Computed values

Task: estimate the r2SCAN result for Hg3Cd3STe5 in Pmmm (at 3 GPa).
Answer: density of states N(E) averaged over approximately EF ± 0.4 eV 0.299 states/eV per atom

Q: What does r2SCAN give for PtMn in P4/mmm (+3% uniaxial strain along [001]) (remark: doubtful: the run may have ended in a false, metastable or unconverged electronic or spin state)?
A: The density of states N(E) averaged over approximately EF ± 0.4 eV is 0.385 states/eV per atom and the maximum site-projected spin moment is 3.896 Bohr magnetons.
Experiment gives unstrained PtMn (P4/mmm) an ordered moment of 4.3 μB (powder, for Mn, 295 K, neutron diffraction).

Task: estimate the PBEsol result for Ga2 N1 P1 in Cm, no. 8.
Answer: density of states N(E) averaged over approximately EF ± 0.4 eV 0.021 states/eV per atom

Q: What does PBEsol give for Al1 Ga3 In2 P6 in Cm, no. 8 (at 3 GPa) (remark: doubtful: the average over energy may be far from the value at the Fermi level itself, and can even change the other way)?
A: The density of states N(E) averaged over approximately EF ± 0.4 eV is 0.286 states/eV per atom.